Q: What does HSE06 give for BaMn2As2 [I4/mmm]?
A: The largest atomic moment is 4.24 μB and the magnetisation is 0.00 T.
In the lab, it shows an ordered moment of 3.88 μB (tetragonal ThCr2Si2-type, for Mn, 10 K, neutron powder diffraction).

Task: estimate the r²SCAN result for Na₂AgO₂ [Immm].
Answer: largest atomic moment 0.37 μB, magnetisation 0.00 T and lead of parallel spins over the best other order -16 meV per magnetic atom

Q: What does r²SCAN give for K₂MgPdF₆ [Pmma]?
A: The largest atomic moment is 1.24 μB, the magnetisation is 0.00 T and the lead of parallel spins over the best other order is -440 meV per magnetic atom.

Q: What does r²SCAN give for Mn₂NiPtSb₂ [P4̄m2]?
A: The largest atomic moment is 4.00 μB, the magnetisation is 0.86 T, the size of the spin polarisation at Fermi level is 47 % and the lead of parallel spins over the best other order is 136 meV per magnetic atom.

Q: What does r2SCAN+U give for Ba₂CoMnO₆ [Pmma]?
A: The largest atomic moment is 2.52 μB, the magnetisation is 0.00 T and the lead of parallel spins over the best other order is -61 meV per magnetic atom.

Task: estimate the r²SCAN result for BiFeO₃ [C2/c].
Answer: largest atomic moment 3.57 μB, magnetisation 0.00 T and lead of parallel spins over the best other order -270 meV per magnetic atom
As measured, BiFeO3 (R3c) has a saturation magnetisation of 0.01488 T (film, 298 K, weak ferromagnetism, maximum field 2387 kA/m). As measured, BiFeO3 (perovskite, R3c) has an ordered moment of 3.7 μB (for Fe, neutron diffraction).

Q: What does r²SCAN give for GdCo₃Be₂ [P6/mmm]?
A: The largest atomic moment is 7.27 μB, the magnetisation is 0.74 T, the size of the spin polarisation at Fermi level is 19 % and the lead of parallel spins over the best other order is -69 meV per magnetic atom.

Task: estimate the r2SCAN+U result for ZnMnO₂ [P4̄m2].
Answer: largest atomic moment 4.00 μB, magnetisation 0.00 T and lead of parallel spins over the best other order -107.4 meV per magnetic atom

Task: estimate the PBE result for Li₅NiN₂ [P3̄m1].
Answer: largest atomic moment 0.66 μB, magnetisation 0.13 T, size of the spin polarisation at Fermi level 99 % and lead of parallel spins over the best other order 6 meV per magnetic atom

Task: estimate the r²SCAN result for CoNi₂ZnGe [R3m].
Answer: largest atomic moment 1.85 μB, magnetisation 0.38 T, size of the spin polarisation at Fermi level 26 % and lead of parallel spins over the best other order 21 meV per magnetic atom

Task: estimate the r2SCAN+U result for Bi₂CoO₅ [Cmc2₁].
Answer: largest atomic moment 2.87 μB, magnetisation 0.00 T and lead of parallel spins over the best other order -266 meV per magnetic atom

Q: What does r²SCAN give for MnB₂S₄ [I4̄]?
A: The largest atomic moment is 4.23 μB, the magnetisation is 0.00 T and the lead of parallel spins over the best other order is -38 meV per magnetic atom.

Q: What does r2SCAN+rVV10 give for CaFe₂As₂ [I4/mmm]?
A: The largest atomic moment is 2.76 μB, the magnetisation is 0.00 T, the size of the spin polarisation at Fermi level is 0.0 % and the lead of parallel spins over the best other order is -125 meV per magnetic atom.
Experiment gives it an ordered moment of 0.8 μB (for Fe).

Q: What does r²SCAN give for La8CoO [P-3m1]?
A: The largest atomic moment is 1.63 μB and the size of the spin polarisation at Fermi level is 8 %.

Task: estimate the r2SCAN+rVV10 result for LaAcFe₂O₆ [R3̄].
Answer: largest atomic moment 3.79 μB, magnetisation 0.00 T and lead of parallel spins over the best other order -336 meV per magnetic atom

Task: estimate the r²SCAN result for Mn₅Co₂PtAs₂ [P4₂/mmc].
Answer: largest atomic moment 3.87 μB, magnetisation 0.00 T, size of the spin polarisation at Fermi level 0.0 % and lead of parallel spins over the best other order -154 meV per magnetic atom

Task: estimate the r²SCAN result for CaCuSi [P6₃/mmc].
Answer: largest atomic moment 0.04 μB, magnetisation 0.04 T and size of the spin polarisation at Fermi level 46 %

Task: estimate the r²SCAN result for MoRhGe [P6̄2m].
Answer: largest atomic moment 0.96 μB, magnetisation 0.09 T, size of the spin polarisation at Fermi level 28 % and lead of parallel spins over the best other order -27.8 meV per magnetic atom

Q: What does r2SCAN+U give for FeGaO₃ [Pna2₁]?
A: The largest atomic moment is 3.93 μB, the magnetisation is 0.00 T and the lead of parallel spins over the best other order is -116.2 meV per magnetic atom.
Measurements on FeGaO3 (Pc2_1n, Pna21) find an ordered moment of 3.9 μB (for Fe, Fe1 site). Measurements on FeGaO3 (orthorhombic Pc2_1n, Pna21) find a saturation moment per atom of 0.09 μB (ceramic, 5 K, vibrating sample magnetometry).

Q: What does r2SCAN+U give for LiFeO₂ [P4̄m2]?
A: The largest atomic moment is 3.71 μB, the magnetisation is 0.00 T and the lead of parallel spins over the best other order is -274.3 meV per magnetic atom.
Experiment gives LiFeO2 (tetragonal, I41/amd) an ordered moment of 4.5 μB (for Fe, 77 K).

Task: estimate the r2SCAN+rVV10 result for LaTiI₆ [R3] (remark: the magnetic order is undecided).
Answer: largest atomic moment 0.92 μB, magnetisation 0.04 T and lead of parallel spins over the best other order 0.0 meV per magnetic atom

Q: What does r²SCAN give for La₂NiWO₆ [P2₁/c]?
A: The largest atomic moment is 1.55 μB, the magnetisation is 0.00 T and the lead of parallel spins over the best other order is -89 meV per magnetic atom.

Task: estimate the r2SCAN+U result for Mn2CrCl6 [C2/m] (remark: the magnetic order is undecided).
Answer: largest atomic moment 4.47 μB, magnetisation 0.32 T and lead of parallel spins over the best other order -2 meV per magnetic atom

Q: What does r2SCAN+U give for Cr₂O₃ [R3̄]?
A: The largest atomic moment is 2.47 μB, the magnetisation is 1.39 T and the lead of parallel spins over the best other order is 7 meV per magnetic atom.
In the lab, Cr2O3 (R-3c) shows an ordered moment of 2.76 μB (for Cr, extrapolated to 0 K).

Q: What does r2SCAN+rVV10 give for ArNiF4 [P-1]?
A: The largest atomic moment is 1.08 μB, the magnetisation is 0.13 T and the lead of parallel spins over the best other order is 4 meV per magnetic atom.

Task: estimate the r²SCAN result for WBO₃ [R3̄c].
Answer: largest atomic moment 1.48 μB, magnetisation 0.00 T and lead of parallel spins over the best other order -49 meV per magnetic atom

Task: estimate the r2SCAN+U result for Ra₃CoO₄ [C2/c] (remark: the magnetic order is undecided).
Answer: largest atomic moment 2.33 μB, magnetisation 0.21 T and lead of parallel spins over the best other order -0.1 meV per magnetic atom

Q: What does r²SCAN give for NiF3 [R-3]?
A: The largest atomic moment is 1.57 μB, the magnetisation is 0.27 T and the lead of parallel spins over the best other order is 12 meV per magnetic atom.

Q: What does r²SCAN give for CaVH₄ [P4/mmm]?
A: The largest atomic moment is 1.74 μB, the magnetisation is 0.00 T, the size of the spin polarisation at Fermi level is 0.0 % and the lead of parallel spins over the best other order is -43 meV per magnetic atom.

Q: What does r²SCAN give for Ag₂ZnFeO₄ [P2/m]?
A: The largest atomic moment is 1.66 μB and the magnetisation is 0.25 T.

Task: estimate the HSE06 result for KOs(PO4)2 [C2/m].
Answer: largest atomic moment 1.37 μB, magnetisation 0.00 T and lead of parallel spins over the best other order -43 meV per magnetic atom

Task: estimate the r2SCAN+U result for RbFeTi3O8 [Cm].
Answer: largest atomic moment 3.97 μB, magnetisation 0.00 T and lead of parallel spins over the best other order -3 meV per magnetic atom